crystal & symmetry & case & theory & remark & result & experimental value \\
\hline
cubic Cu2 Ta1 & Fd$\bar{3}$m, #227 & biaxially strained by -0.8% in the (110) plane & r²SCAN & - & density of states N(E) averaged over approximately E$_{F}$ ± 0.2 eV 1.739 states/eV per atom; strain energy 1.253 meV atom⁻¹; average of the two in-plane principal stresses (tension taken as positive) -1.949 GPa & - \\
tetragonal C1 S2 & P4$_{2}$/mnm, #136 & - & DD-RSH-CAM & - & calculated bandgap 5.88 eV & - \\
monoclinic Cu2 Ge1 Hg1 Se1 Te3 & Cm, #8 & - & MACE-MPA-0 (machine-learned potential) & - & ΔE$_{f}$ -0.17 eV per atom & - \\
rhombohedral Cu3 N1 O3 Se1 & R3c, #161 & - & GGA-PBEsol & - & lowest ω$_{opt}$(Γ) (< 0 if imaginary) 36.60 cm-1 & - \\
tetragonal Fe3 Ga1 Zn2 & P4/mmm, #123 & - & GGA-PBEsol & - & lowest ω$_{opt}$(Γ) (< 0 if imaginary) 137.6 cm-1 & - \\
Na2SiSe3 & P21/c & - & HSE & - & ΔE$_{f}$ -0.96 eV per atom & - \\
Zr4TiTaN6 & Amm2 & - & PET-MAD-S 1.6 (machine-learned potential) & - & lowest ω$_{opt}$(Γ) (< 0 if imaginary) 134.3 cm-1 & - \\
triclinic C$_{10}$H$_{16}$N$_{2}$S$_{2}$ & P$\bar{1}$, #2 & at 1 gigapascals & r2SCAN+D4 & - & harmonic average of the effective mass of holes over crystal directions 1.491 m_e & - \\
Ga & R-3m & -0.75% biaxial strain in the (0001) plane & r²SCAN & - & cell parameter a 6.944 Å; c 18.43 Å; density 5.415 g/cc; mean nearest-neighbour distance 2.511 Å; shortest Ga–neighbor distance in the first coordination shell 2.406 Å; longest Ga–X distance (X = first-shell neighbor) 2.665 Å & unstrained Ga (face-centred orthorhombic, Cmce): density = 5.91 g/cm³ (293 K) \\
hexagonal Al3 Cu1 Ir1 La3 Ni1 & P$\bar{6}$2m, #189 & - & HSE & doubtful: it includes the strain energy of another functional's geometry & ΔE$_{f}$ -0.65 eV per atom & - \\
tetragonal Br3 Pb1 Tl1 & I4/mcm, #140 & - & GGA-PBEsol & - & ΔE$_{f}$ -0.93 eV per atom & - \\
trigonal Co4 Fe3 Pt3 & P3m1, #156 & - & DFT-LDA & doubtful: it includes the strain energy of another functional's geometry & ΔE$_{f}$ 0.12 eV per atom & - \\
cubic Nb1 S2 & Pa$\bar{3}$, #205 & - & optPBE-vdW & - & density of states N(E) averaged over approximately E$_{F}$ ± 0.4 eV 1.030 states/eV per atom; arithmetic mean of the Voigt and Reuss shear moduli 33.96 GPa; E$_{Hill}$ 92.85 GPa; energy per atom referenced to the R3m structure 395.9 meV atom⁻¹; ν$_{VRH}$ 0.367; longitudinal wave speed c$_{L}$ in a polycrystal 5.966 km/s & - \\
monoclinic As2 La8 S3 Sb2 Se1 & C2/m, #12 & - & GGA-PBEsol & - & density of states N(E) averaged over approximately E$_{F}$ ± 0.4 eV 0.428 states/eV per atom & - \\
hexagonal Lu1 Po1 & P6$_{3}$/mmc, #194 & - & GGA-PBEsol & - & V/N 29.2 A^3/atom & Lu1 Po1 (Fm-3m): volume = 29.20 Å³/atom (diffraction) \\
rhombohedral Mg2 O6 Pb1 Zr1 & R3, #146 & - & DFT-LDA & doubtful: it includes the strain energy of another functional's geometry & ΔE$_{f}$ -2.69 eV per atom & - \\
rhombohedral Ta1 Te2 & R$\bar{3}$m, #166 & - & optB88-vdW & - & ΔE$_{f}$ -0.29 eV per atom & - \\
tetragonal Ir1 Pb1 Rh1 Sc3 & I4/mmm, #139 & - & PET-MAD-S 1.6 (machine-learned potential) & - & V/N 19.3 A^3/atom & - \\
tetragonal Co4 Sc3 Ta1 & P4/mmm, #123 & - & DFT-LDA & - & density of states N(E) averaged over approximately E$_{F}$ ± 0.2 eV 0.892 states/eV per atom & - \\
C6H10Cl4N4Pt & P-1 & at 3 GPa & HSE06+D3 & - & V/N 10.9 A^3/atom & C6H10Cl4N4Pt (P-1) at ambient pressure: volume = 12.15 Å³/atom (293 K, diffraction) \\
trigonal Cu1 F6 Ru1 & P$\bar{3}$1c, #163 & at the lattice parameters of RuAgF$_{6}$ & r2SCANh & - & maximum local spin moment 1.743 μ_B & - \\
trigonal Ag2 Rb1 Se2 Tl1 & P$\bar{3}$m1, #164 & - & HSE & - & calculated bandgap 0.90 eV & - \\
rhombohedral Ca1 Ni3 O8 Ru1 & R$\bar{3}$m, #166 & - & SOGGA11 & doubtful: it includes the strain energy of another functional's geometry & ΔE$_{f}$ -0.88 eV per atom & - \\
V7Zn & I4/mmm & - & PET-OMat-S (machine-learned potential) & without LO-TO splitting & highest phonon wavenumber at q = 0 (without LO–TO splitting) 269 cm-1 & - \\
orthorhombic Hg2 Mg1 Pb2 Te5 & Imm2, #44 & - & HSE & - & calculated bandgap 1.12 eV & - \\
orthorhombic Ge1 Pd2 Si1 V2 & Pmc2$_{1}$, #26 & - & PBEsol+SOC & - & calculated bandgap 0.00 eV & - \\
orthorhombic Co3 Mo1 W2 & Pmm2, #25 & biaxially strained by +1.2% in the (010) plane & r²SCAN & - & V/N 13.1 A^3/atom & - \\
hexagonal Si1 Te2 & P6$_{3}$/mmc, #194 & - & DFT-LDA & - & ΔE$_{f}$ 0.20 eV per atom & - \\
As1 B2 N1 & - & two-dimensional crystal & GGA-PBEsol & without LO-TO splitting & highest phonon wavenumber at q = 0 (without LO–TO splitting) 1157 cm-1 & - \\
monoclinic Ge1 Si1 Ti2 & C2/m, #12 & biaxially strained by -0.5% in the (100) plane & PET-OMat-S (machine-learned potential) & - & strain energy 0.284 meV atom⁻¹; average of the two in-plane principal stresses (tension taken as positive) -0.633 GPa & - \\
orthorhombic Co5 W1 & Amm2, #38 & at the lattice parameters of WIr$_{5}$ & r²SCAN & - & mean nearest-neighbour distance 2.532 Å; average Co-site bond length (12 nearest neighbors) 2.747 Å & - \\
CaLiGa3 & I-4m2 & - & PET-OMAD-S (machine-learned potential) & - & V/N 18.9 A^3/atom & - \\